PBEsol predicts that BaNi2V2O8 (barium nickel vanadate) (R-3) has an electron band mass of 4.44 mₑ.
SevenNet-l3i5 (machine-learned potential) gives HfZrTa2O8 (P-4m2) (remark: without LO-TO splitting) a maximum zone-center phonon frequency (no LO-TO splitting) of 595 cm^-1.
LDA predicts that In2TeSe (R3m) has a volume per atom of 31.2 Å³ per atom.
MACE-MPA-0 (machine-learned potential) gives InAlO3 (R-3c) a bulk modulus B of 176 GPa.
LDA gives YSc2GaN4 (P4/mmm) (using the YSc2InN4 cell parameters) an elastic tensor component C33 of 239.2 GPa, an elastic tensor component C44 of 127.1 GPa, a ν_H of 0.199, a longitudinal wave velocity of the polycrystalline aggregate of 7.679 km/s, a v_t (polycrystal) of 4.708 km/s and a Debye temperature Θ_D from the average sound velocity of 673.5 K.
PET-MAD-S 1.6 (machine-learned potential) predicts that BaSrZr2O6 (P4/mmm) ((001) plane strained biaxially by -0.75%) has a volume per atom of 14.4 Å³ per atom.
r2SCAN gives Mg2TiSiO6 (Cm) (remark: doubtful) a harmonic mean of the directional hole effective masses of 3.832 mₑ.
PBEsol gives Li2SrSnS4 (I-42m) (P = 2 GPa) a static k value of 10.3.
PBE predicts that Pb3Sn2Se2Te3 (I4mm) (uniaxial strain ∥ [110]: -3%) has a mean ε_trans of 0.431 %.
PBEsol predicts that LaSi2NbO8 (I-4m2) (+2.4% biaxial strain in the (100) plane, other dimensions held) has a strain energy E_s of 19.11 meV atom⁻¹ and an average in-plane stress (tensile positive) of 10.59 GPa.
r2SCAN predicts that Ag2Ni3 (R-3m) has a density of states N(E) averaged over approximately E_F ± 0.2 eV of 0.833 states/eV per atom, a spin polarization around the Fermi energy of -65.40 % and a largest on-site spin moment of 0.786 μB.
PBE predicts that Al3N2P (P3m1) (using the Ga3N2P cell parameters) has a density of states N(E) averaged over approximately E_F ± 0.4 eV of 0.060 states/eV per atom.
PET-OMat-S (machine-learned potential) gives Na2TaNbP4 (C2/m) (remark: without LO-TO splitting) a maximum zone-center phonon frequency (no LO-TO splitting) of 332 cm^-1.
PBE gives V2AlO4 (I41/amd) (-1% biaxial strain in the (001) plane) a volume per atom of 10.0 Å³ per atom. Experimentally, unstrained V2AlO4 (Fd-3m) has a volume of 9.82 Å³/atom (diffraction).
PET-OMat-S (machine-learned potential) predicts that Mn3Fe3Pb2 (P-6m2) has a lowest q = 0 optical phonon frequency ν_opt (minus sign if imaginary) of 75.32 cm^-1.
PBEsol gives LiH (lithium hydride) (Fm-3m) a mass per unit volume of 0.837 g cm⁻³, a mean NN distance of 1.990 Å, a lattice parameter a of 3.980 Å and an average Li-site bond length (6 nearest neighbors) of 1.990 Å. In the lab, it shows a density of 0.78 g/cm³ (cubic, 298 K) and a = 4.08 Å (NaCl type, 298 K).
r2SCAN gives HgZn5Se6 (Pm) (under biaxial strain of +2% in the (001) plane, other dimensions fixed) an electron band mass of 0.09 mₑ.
PBEsol gives Cd4SSe2Te (P3m1) an elastic tensor component C44 of 12.02 GPa, a ν_H of 0.371, a longitudinal wave velocity of the polycrystalline aggregate of 3.543 km/s, a v_t (polycrystal) of 1.605 km/s and a Debye temperature Θ_D from the average sound velocity of 174.8 K.
r2SCAN predicts that ScH2F (P4/mmm) has a calculated direct band gap of 2.674 eV.
PET-OMAD-S (machine-learned potential) predicts that TaW2MoP4 (Cm) has a lowest q = 0 optical phonon frequency ν_opt (minus sign if imaginary) of 132.5 cm^-1.
PW91 gives TaSTe (F-43m) (remark: doubtful) a density of states N(E) averaged over approximately E_F ± 0.4 eV of 0.656 states/eV per atom.
LDA predicts that SiO2 (silica) (P6_222) (uniaxial strain ∥ [0001]: +3%) has a calculated direct band gap of 5.520 eV. As measured, unstrained SiO2 (P42/mnm) has an optical gap of 8.75 eV (single crystal, 290 K, optical absorption threshold).
PET-OMAD-S (machine-learned potential) predicts that Mg3Hg (Pm-3m) has a volume per atom of 20.7 Å³ per atom. When Mg3Hg (R32) is measured, the volume is 21.68 Å³/atom (diffraction).
HSE03 gives a 2D sheet of SnBiSbSe4 (remark: doubtful) a conduction band minimum below the vacuum level of 4.98 eV.
PBEsol predicts that KLaZr2O6 (Pmm2) (P = 6 GPa) has a lattice parameter a of 4.034 Å, a lattice constant b of 8.209 Å, a c-axis length of 4.051 Å, a mass per unit volume of 5.650 g cm⁻³, a mean NN distance of 2.163 Å and a minimum first-shell distance around K of 2.824 Å.
r2SCAN gives MnCr2O4 (manganese chromite) (F-43m) (under biaxial strain of +2% in the (001) plane, other dimensions fixed) a largest on-site spin moment of 3.998 μB.
LDA gives EuAg3 (Fm-3m) a magnetic moment of 1.71 μB per atom.
PBEsol predicts that TiAl (P3m1) has a density of states N(E) averaged over approximately E_F ± 0.2 eV of 0.864 states/eV per atom.
PBE gives RbMg2AsSe (I-4m2) a heat of formation of -0.74 eV atom⁻¹.
LDA predicts that a 2D sheet of VWSe4 (+4% equibiaxial in-plane strain) has a density of states N(E) averaged over approximately E_F ± 0.2 eV of 0.615 states/eV per atom and a largest on-site spin moment of 0.000 μB.
r2SCAN gives Ni2N2O7 (C2/m) a magnetic moment of 0.00 μB per atom.
HSE06 predicts that HfGeO4 (P21212) has a calculated direct band gap of 4.904 eV.